First-principles data

According to PBE0, Zn2MoO4(SeO3) [P21] (on the r2SCAN structure) has a calculated minimum direct band gap of 6.06 eV.
According to G0W0@r2SCAN, plus r2SCAN's shift by spin-orbit coupling, tetragonal rutile tin(IV) oxide (using the r²SCAN-relaxed structure) has a calculated minimum direct band gap of 3.31 eV. As measured, it has a band gap of 3.6 eV (n-type).
At the HSE06 level, Bi2Ge3O9 [P63/m] shows a calculated minimum direct band gap of 4.68 eV.
According to LC-ωPBE, BGO (bismuth orthogermanate) (using the r²SCAN-relaxed structure) has a calculated minimum direct band gap of 10.11 eV. When it is measured, the band gap is 4.1 eV (eulytite, 298 K, approximate).
At the LDA level, monoclinic CsBi4Te6 (caesium bismuth telluride) [C2/m] shows a calculated minimum direct band gap of 0.33 eV. When CsBi4Te6 (C2/m) is measured, the band gap is 0.1 eV (approximate value).
According to LC-ωPBE, antifluorite dipotassium selenide (geometry: r2SCAN-rVV10) has a calculated minimum direct band gap of 7.83 eV.
At the HSE06, corrected for spin-orbit coupling level, orthorhombic Sn2Hg3K2S8 [Aea2] shows a calculated minimum direct band gap of 2.91 eV.
According to HSE06, orthorhombic Th2Cu3K3S7 [Cmcm] has a calculated minimum direct band gap of 2.43 eV. In experiments on it, the optical gap is 2.49 eV (at an unstated temperature, by optical spectroscopy).
According to PBE, tetragonal BaO2 [I4/mmm] has a calculated minimum direct band gap of 2.31 eV.
According to G0W0@r2SCAN, orthorhombic NaInTe2O6 [Pbca] (using the r²SCAN-relaxed structure) has a calculated minimum direct band gap of 5.12 eV.
According to HSEsol, farringtonite magnesium orthophosphate has a calculated minimum direct band gap of 7.13 eV.
At the HSE06+D3 level, mixed-valence perovskite AuCsI3 shows a calculated minimum direct band gap of 0.85 eV. Experiment gives AuCsI3 (I4/mmm) an optical gap of 1.31 eV (distorted perovskite, optical reflectivity).
According to PBE0, α-bismuth sesquioxide (using the r²SCAN-relaxed structure) has a calculated minimum direct band gap of 4.28 eV. When Bi2O3 (β, tetragonal, P-421c) is measured, the band gap is 2.58 eV.
At the DD-RSH-CAM level, B3 aluminum monophosphide (using the r²SCAN-relaxed structure) shows a calculated minimum direct band gap of 4.33 eV. Experiment gives it a smallest direct gap of 3.62 eV (zincblende, 300 K, excitonic gap, photoluminescence).
At the G0W0@r2SCAN, plus r2SCAN's shift by spin-orbit coupling level, Bi3O4Cl [C2/c] (on the r2SCAN structure) shows a calculated minimum direct band gap of 3.83 eV.
According to B3LYP, orthorhombic strontium metaplumbate (using the r²SCAN-relaxed structure) has a calculated minimum direct band gap of 1.73 eV. In the lab, SrPbO3 (Pnma) shows a band gap of 1.76 eV (optical).
According to CAM-B3LYP, elpasolite caesium silver bismuth chloride (geometry: r2SCAN-rVV10) has a calculated minimum direct band gap of 6.55 eV.
According to DD-r2SCANH with spin-orbit coupling, rhombohedral GaF3 (gallium(III) fluoride) [R-3c] (using the r²SCAN-relaxed structure) has a calculated minimum direct band gap of 11.54 eV. As measured, it has a band gap of 9.6 eV (rhombohedral).
According to HSE06, monoclinic BiTl2P2S7 [C2/c] has a calculated minimum direct band gap of 3.03 eV.
At the HSE06 level, monoclinic Pb2VO8Se2Cl [P21] (using the r²SCAN-relaxed structure) shows a calculated minimum direct band gap of 2.62 eV.
At the PBEsol level, CaTa2O6 [Pnma] shows a calculated minimum direct band gap of 3.61 eV.
According to revPBE+D3, K2CuNbS4 [Fddd] has a calculated minimum direct band gap of 2.20 eV.
At the DD-r2SCANH with spin-orbit coupling level, monoclinic NbS2Cl2 [C2/m] (geometry: r2SCAN-rVV10) shows a calculated minimum direct band gap of 2.94 eV.
At the HSEsol level, orthorhombic diruthenium trisilicide shows a calculated minimum direct band gap of 1.09 eV. When it is measured, the band gap is 1.1 eV (300 K).